Simulation summary

We ran r²SCAN on rock salt scandium monoantimonide (space group Fm3̄m, #225) (at 6 GPa) and found that its density of states within about 0.2 eV of the Fermi level is 0.147 states/eV per atom, its Drude plasma energy (mean over directions) is 3.006 eV and its resistivity times mean free path, ρλ (mean over directions) is 41.43 10⁻¹⁶ Ω m².
We ran PET-MAD-S 1.6 (machine-learned potential) on AlB2-type zirconium boride (ε_[112̄0] = +0.8%, uniaxial) and found that its energy relative to the unstrained cell is 0.793 meV/atom and its uniaxial stress, positive in tension is 3.061 GPa.
When Cs3KI4 (space group Pm-3m) is calculated with PBE, the hole mass (harmonic mean over directions) is 1.284 m_e, the shear modulus (Hill average) is 4.27 GPa, the Young's modulus (Hill average) is 11.01 GPa, the highest zone-centre vibration of the computed cell is 65.57 cm⁻¹, the energy of mixing from KI and CsI in the Fm-3m structure is 18.04 meV/atom and the Poisson's ratio (Hill average) is 0.289.
We ran PBEsol on BaPb₂As₂ (space group P3̄m1, #164) and found that its bulk modulus is 37 GPa.
We ran PBE on α-ditantalum carbide (space group P3̄m1, #164) and found that its density of states within about 0.2 eV of the Fermi level is 0.236 states/eV per atom and its mean Fermi velocity is 4.462 10⁵ m/s.
We ran PBEsol on Cr3Si-type Nb₃Sb (remark: doubtful) and found that its density of states within about 0.2 eV of the Fermi level is 0.482 states/eV per atom.
We ran PBEsol on NiAs-type nickel sulphide and found that its lattice constant a is 3.406 Å, its lattice constant c is 5.074 Å, its density is 5.914 g/cm³, its mean distance to the nearest neighbour is 2.340 Å, its shortest distance from Ni to its first shell of neighbours is 2.340 Å and its longest distance from Ni to its first shell of neighbours is 2.537 Å. As measured, it has a = 9.616 Å (hexagonal) and a density of 5.5 g/cm³ (NiAs type).
We ran PBEsol on Ca₃PbSe₄ (space group Pm3̄m, #221) and found that its formation energy is -1.66 eV/atom.
We ran WC on w-BN (space group P63mc) (at 2.5 GPa) and found that its hole mass (harmonic mean over directions) is 0.694 m_e.
We ran PET-OMAD-S (machine-learned potential) on B19 AuCd (space group Pmma, #51) and found that its bulk modulus is 109 GPa.
When rock-salt HfN (space group Fm-3m) (+1.6% uniaxial strain along [110]) is calculated with PBEsol, the density is 13.92 g/cm³, the mean distance to the nearest neighbour is 2.247 Å, the shortest distance from Hf to its first shell of neighbours is 2.247 Å, the longest distance from Hf to its first shell of neighbours is 2.261 Å and the mean transverse strain is -0.444 %. In experiments on unstrained HfN (cubic, Fm-3m), the density is 13.9 g/cm³.
We ran PET-MAD-S 1.6 (machine-learned potential) on Si2P2O (space group Cmc21) and found that its shear modulus (Hill average) is 40.74 GPa, its Young's modulus (Hill average) is 90.30 GPa, its Poisson's ratio (Hill average) is 0.108, its longitudinal speed of sound in a polycrystal is 6.215 km/s, its transverse speed of sound in a polycrystal is 4.119 km/s and its elastic Debye temperature is 506.8 K.
We ran vdW-DF on marshite (copper monoiodide) and found that its volume is 31.4 Å³/atom. Measurements on it find a volume of 29.08 Å³/atom (diffraction).
We ran rev-vdW-DF2 on Ta₃AlC (space group Pm3̄m, #221) and found that its lowest optical phonon at the zone centre (negative if imaginary) is 128.6 cm⁻¹.
We ran r²SCAN on β-plumbous fluoride (at 5 GPa) and found that its volume is 16.3 Å³/atom. Experimentally, PbF2 (Fm-3m) at ambient pressure has a volume of 18.02 Å³/atom (diffraction).
When CdCl2-type cadmium dibromide (biaxial ε∥ = -1.2%, (0001) plane) is calculated with PET-OMat-S+D3(BJ) (machine-learned potential), the energy relative to the unstrained cell is 1.781 meV/atom and the mean in-plane stress, positive in tension is -0.816 GPa.